Calculated properties

| crystal | symmetry | system | theory | remark | result | experimental value |
|---|---|---|---|---|---|---|
| Cs₂(NO₃)Cl | Pnma, orthorhombic | - | r2SCAN+rVV10 | - | shear modulus μ 8 GPa; tensile modulus 20 GPa | - |
| NaCu₃S₂ | R3̄m, rhombohedral | - | r2SCAN+rVV10 | - | ρ 3.72 g/cm³; E_hull (compound itself excluded from the hull) 89 meV atom⁻¹; E_coh 3.73 eV per atom | - |
| germanium triphosphide | R3̄m, rhombohedral | - | r2SCAN+rVV10 | - | average volume per atom 18 Å³ per atom | volume = 17.81 Å³/atom (diffraction) |
| RhIrSe₃ | R32, rhombohedral | - | HSE06 | - | theoretical electronic band gap 0.6 eV | - |
| RbK₂AgAl₄O₈ | P2₁2₁2₁, orthorhombic | - | r2SCAN+rVV10 | - | formation energy per atom -2.7 eV per atom | - |
| Ag₂CdSnO₄ | C2/m, monoclinic | - | r2SCAN | - | incompressibility 112 GPa | - |
| bismuth triborate | Pca2₁, orthorhombic | no spin | r2SCAN | - | ρ 6.30 g/cm³; E_coh 6.09 eV per atom | BiB3O6 (C2): density = 5.01 g/cm³ |
| CaInSn | P6₃/mmc, hexagonal | (101̄3) surface plane | PBEsol | - | surface energy γ 0.7 J m-2 | - |
| ZrNb2Ge6 | C222 | - | r2SCAN | - | formation energy per atom -0.4 eV per atom | - |
| BCT-zinc oxide | - | - | r2SCAN | - | average volume per atom 12 Å³ per atom | ZnO (P63mc): volume = 11.80 Å³/atom (diffraction) |
| Bi₄CuRh₄SnIr₃Te₃Se₈ | R3, rhombohedral | - | r2SCAN+rVV10 | - | formation energy per atom -0.4 eV per atom | - |
| tantalum monoboride | Fm3̄m, cubic | no spin | r2SCAN | - | average volume per atom 12 Å³ per atom | TaB (Cmcm): volume = 11.21 Å³/atom (diffraction) |
| LiZr₂ON₂ | I4/mmm, tetragonal | - | r2SCAN | - | incompressibility 221 GPa | - |
| SnH₂F₂ | Im3̄m, cubic | - | r2SCAN+rVV10 | - | net magnetic moment μ 0.0 μ_B/atom | - |
| CuBe2AlO4 | P-3m1 | - | r2SCAN | - | fully quasi-harmonic mean linear thermal expansivity at T = 300 K computed with r2SCAN 6.0 ppm/°C; absolute ratio of negative- to positive-Grüneisen mode contributions to thermal expansion at 300 K, calculated with r²SCAN 0.00 %; κ_lat/α_linear (r2SCAN, 300 K) 15.01 MW/m | - |
| InGa2N3 | Cmc21 | temperature: 300 | Boltzmann equation in r2SCAN | - | avg. lattice thermal conductivity (LTC) at 300 K with the r2SCAN meta-GGA 66.1 W/mK; lowest directional κ_L at 300 K (r2SCAN, phonon BTE) 62.04 W/mK; lattice thermal conductivity anisotropy ratio κ_max/κ_min at 300 K (BTE, r2SCAN) 1.11; mean ratio of phonon line width to phonon frequency at 300 K (DFT-BTE, r2SCAN) 0.30 %; proportion of κ_L due to wave-like phonon tunnelling at 300 K (Boltzmann equation, r2SCAN) 0.00 % | - |
| RbBiSb | C2/m | (100) surface | r2SCAN | - | surface energy γ 0.2 J m-2 | - |
| SrTe₃O₈ | P4₂/m, tetragonal | - | r2SCAN+rVV10 | - | incompressibility 103 GPa | - |
| CuPdO2 | Pmna | temperature: 300, mass of: Pd, mass: 63.5 | Boltzmann equation in the hybrid HSE06, with Pd's mass set to 63.5 | without scattering by spins | b-axis lattice thermal conductivity κ_lat at 300 K with mass substitution on one element (HSE06, phonon BTE) 68.23 W/mK; lattice thermal conductivity along the c axis at 300 K (BTE, HSE06) with the atomic mass of one element altered 69.85 W/mK | - |
| Ag₂Sc₃AsTe₄ | R3̄m, rhombohedral | - | r2SCAN+rVV10, quasi-harmonic to first order | - | Grüneisen γ (300 K, r²SCAN) 2.08 | - |
| calcite-type chromium borate | - | - | r2SCAN+U | - | formation energy per atom -2.5 eV per atom | - |
| KMg₂BiSe | P2₁/c, monoclinic | (121̄) surface plane | r2SCAN+rVV10 | - | surface energy γ 0.4 J m-2 | - |
| Mg2B2O5 | P21/c | - | r2SCAN | - | ρ 2.92 g/cm³; E_hull (compound itself excluded from the hull) -17 meV atom⁻¹; E_coh 6.18 eV per atom | density = 2.91 g/cm³ (suanite) |
| tin monoxide | Pbca, orthorhombic | - | r2SCAN+rVV10 | - | formation energy per atom -1.4 eV per atom | SnO (tetragonal, P4/nmm): formation enthalpy = -286 kJ/mol |
| Li₃SmAt₆ | C2/m, monoclinic | wavelength: 193 | HSE06 | - | HSE06 refractive index at 193 nm 2.30; birefringence Δn (λ = 193 nm, HSE06 bands) 0.150 | - |
| LiCaO | P4/mmm, tetragonal | - | r2SCAN | - | formation energy per atom -1.9 eV per atom | - |
| bismuth pyrotitanate | Cc, monoclinic | (110) surface plane | r2SCAN | - | surface energy γ 0.9 J m-2 | - |
| NaCa₃Nb₄O₁₂ | Pm, monoclinic | - | r2SCAN | - | incompressibility 171 GPa | - |
| ScGaTi₂NbSbO₁₂ | Cm, monoclinic | (110) surface plane | r2SCAN | - | surface energy γ 1.1 J m-2 | - |
| TlCuZnI4 | I222 | - | r2SCAN | - | pressure dependence of the mean index of refraction d⟨n⟩/dP 87.20 10⁻³ per GPa; maximum stress-optic coefficient 50.23 per TPa; maximum M_2 (longitudinal acoustic mode) 232.23 10⁻¹⁵ s³/kg; maximum Brillouin figure of merit n⁷p²/(ρv) 1552.8 10⁻⁹ m² s/kg | - |
| Y₂Pt₂O₇ | Fd3̄m, cubic | - | r2SCAN | - | ρ 8.55 g/cm³; E_hull (compound itself excluded from the hull) -120 meV atom⁻¹; E_coh 5.84 eV per atom | - |
| Mg₈Ru₅Os₃B₃₂ | Pm, monoclinic | - | r2SCAN, with independent particles | - | imaginary part of the film's refractive index at 248 nm 2.12; film n at 248 nm 2.66 | - |